## Ni6CuAgIn4 (I4/mmm), on the lattice of Ni6CuAgAl4
r2SCAN results
mean nearest-neighbour distance: 2.475 Å
⟨d_NN⟩ (In site, 8-fold coordination): 2.529 Å

## MgSc3O (Cmmm)
optB88-vdW results
remark: doubtful: it includes the strain energy of another functional's geometry
ΔE_f: -1.38 eV atom⁻¹

## Tl4CsH5 (R-3m)
vdW-DF3-opt2 results
remark: doubtful: it includes the strain energy of another functional's geometry
ΔE_f: 0.29 eV atom⁻¹

## trititanium aluminide (Pm-3n)
PET-OMat-S (machine-learned potential) results
ΔE_f: -0.23 eV atom⁻¹
lab value: Ti3Al (P63/mmc): formation enthalpy -100 kJ/mol, or -0.26 eV/atom

## TiMnAg6 (P4/mmm)
MACE-MPA-0 (machine-learned potential) results
lowest zone-center optical phonon frequency (negative if imaginary): 71.95 1/cm

## Fr2AsOF5 (I4mm)
r2SCAN results
remark: doubtful
hole effective mass (harmonic mean over directions): 2.818 m₀

## MgZrRuRh (P-42m)
PBEsol results
mean atomic volume: 15.8 A^3/atom

## Zn2HgS2Te (I-4m2), at 1.5 GPa
HSE06 results
computed band gap: 1.40 eV

## SrAs2O6 (P-31m), at 7.5 GPa
r2SCAN results
m_e*: 0.48 m₀

## Ni2B3 (P6_3/mmc)
RPA@r²SCAN results
ΔE_f: 0.12 eV atom⁻¹

## Cs2LiGaF6 (Fm-3m)
PBEsol results
computed band gap: 6.08 eV

## MnFe5Tl4 (P4/mmm)
PBEsol results
density of electronic states g(E) within roughly 0.2 eV on either side of the Fermi level: 1.014 states/eV per atom
spin polarization near the Fermi level: -41.22 %
largest on-site spin moment: 2.502 Bohr magnetons